Ag3In2 (P-3m1); BEEF-vdW (remark: doubtful: it includes the strain energy of another functional's geometry); E$_f$ 0.05 eV/atom
CoRhNi4Al8 (P2/m); PBEsol; cell volume per atom 13.1 Å3/atom
silver tetrathiophosphate (Ag$_3$PS$_4$) (Pmn2$_1$); HSE06; theoretical E$_g$ (direct) 2.283 eV [lab value: band gap = 2.43 eV (powder, diffuse reflectance)]
Ga$_8$P$_7$Sb (I-42m); r2SCAN; harmonic mean of the directional hole effective masses 0.224 m_e
Sn$_4$CuPt$_3$Ba$_2$ (P-4m2), under uniaxial strain of +1.5% in the [001] direction; r2SCAN-L; near-Fermi-level density of states (DOS, window half-width ≈ 0.2 eV) 0.512 states/eV per atom
Fe3O4 (Cmcm); optPBE-vdW (remark: not the ground state); near-Fermi-level density of states (DOS, window half-width ≈ 0.4 eV) 1.117 states/eV per atom; spin polarization near the Fermi level -37.74 %; maximum spin magnetic moment on a single atom 3.708 μ_B [lab value: Fe3O4 (Fd-3m): ordered moment = 4 μB (powder, for Fe, 298 K, A (tetrahedral) site, room temperature uncertain)]
HgMg$_5$S$_4$Se$_2$ (P3m1); HSE06; theoretical electronic band gap 2.24 eV
ZnCdCs$_4$Si$_2$ (C2/m); r2SCAN; cell volume per atom 39.7 Å3/atom
Ru$_5$TaSi$_4$ (P4/mmm); PBEsol; near-Fermi-level density of states (DOS, window half-width ≈ 0.2 eV) 0.366 states/eV per atom
niobium digermanide (NbGe$_2$) (I4/mmm), +1.5% isotropic strain within the (001) plane; r2SCAN; near-Fermi-level density of states (DOS, window half-width ≈ 0.2 eV) 0.310 states/eV per atom; average v$_F$ 7.230 10⁵ m/s; ΔE vs. the undeformed cell 7.347 meV per atom; avg. in-plane stress (+ = tension) 4.644 GPa
alpha-tetrafluoromethane, at p = 1.5 GPa; LDA; electron band mass 1.77 m_e
Co$_2$TiZr$_2$Si$_3$ (Cmc2$_1$), +2% isotropic strain within the (001) plane; BEEF-vdW; near-Fermi-level density of states (DOS, window half-width ≈ 0.4 eV) 0.817 states/eV per atom
Nb6Cr5Ni (Immm), on the lattice of Nb6Mo5Ni; PBEsol; near-Fermi-level density of states (DOS, window half-width ≈ 0.4 eV) 1.098 states/eV per atom; Voigt–Reuss–Hill shear modulus 41.56 GPa; Young's modulus (Voigt–Reuss–Hill average) 113.0 GPa; Poisson's ratio (Voigt–Reuss–Hill average) 0.359; polycrystalline P-wave velocity 4.996 km s⁻¹; transverse sound velocity v$_t$ of the polycrystalline aggregate 2.340 km s⁻¹
ZrMn2Pd9 (P4/mmm), +1.2% uniaxial strain along [100]; PET-OMat-S (machine-learned potential); ΔE vs. the undeformed cell 0.658 meV per atom; uniaxial normal stress (compression negative) 1.153 GPa
ZnPt$_5$Fe$_2$ (I4/mmm), AFM stacking of FM (110) layers; r2SCAN; magnetic moment per atom 0.00 μB/atom
LuNaTe$_2$ (R-3m); vdW-DF-C09; E$_f$ -1.30 eV/atom
Fe$_2$WCSn (P4/mmm); r2SCAN+SOC; near-Fermi-level density of states (DOS, window half-width ≈ 0.2 eV) 0.562 states/eV per atom; maximum spin magnetic moment on a single atom 2.303 μ_B; max. abs. orbital moment on a single atom 0.074 μ_B
V2CO (P63/mmc), +3.6% shear strain between [0001] and [1-100]; HSE06; theoretical electronic band gap 0.00 eV
Hf3NbO8 (Cmmm); HSE06; theoretical electronic band gap 0.00 eV
ZnPd$_3$Sc$_4$ (P4/mmm); MACE-MPA-0 (machine-learned potential); E$_f$ -0.78 eV/atom
CdPb$_4$S$_2$Se$_3$ (R3m), at p = 2 GPa; PBEsol (remark: doubtful: the gap is so narrow that the bands may be inverted); electron band mass 0.20 m_e
Tl$_2$GeI$_4$ (I4/mmm), at the lattice parameters of Cs$_2$GeI$_4$; HSE06; theoretical E$_g$ (direct) 1.209 eV
Ru$_4$WTi$_5$ (P4/mmm); LDA; near-Fermi-level density of states (DOS, window half-width ≈ 0.2 eV) 0.479 states/eV per atom
InLaSeTe (R3m); PET-OMat-S (machine-learned potential); cell volume per atom 35.1 Å3/atom
Hf$_3$ZrN$_4$ (Cmmm); LDA (remark: doubtful: it includes the strain energy of another functional's geometry); E$_f$ -2.16 eV/atom
SnTaTi$_2$ (P4$_2$/mmc); PET-OMat-S (machine-learned potential) (remark: doubtful: the cell is unstable against strain in DFT); bulk modulus B 126 GPa
PtPdMo (Cmmm); HSE06; bulk modulus B 250 GPa
C$_4$H$_{10}$N$_2$O$_4$ (P2$_1$2$_1$2$_1$), -1% isotropic strain within the (001) plane; EV93; harmonic mean of the directional hole effective masses 5.289 m_e
ScGeNO$_2$ (Imma), at the lattice parameters of ScTiNO$_2$; LDA; electron band mass 1.03 m_e
Ta3Ru3Pd2 (Pmmm), -1.5% biaxial strain in the (100) plane; PBEsol; cell volume per atom 14.8 Å3/atom
Hg$_3$Sn$_3$Se$_2$Te$_4$ (C2/m), ordered C2/m structure with 33% unlike-atom pairs; MS0 (remark: doubtful: it includes the strain energy of another functional's geometry); energy relative to the ordered Cm structure 4.273 meV per atom
Au$_3$Li$_4$Sb (I4/mmm); PBEsol; lowest q = 0 optical phonon frequency ν$_{opt}$ (minus sign if imaginary) 49.75 cm^-1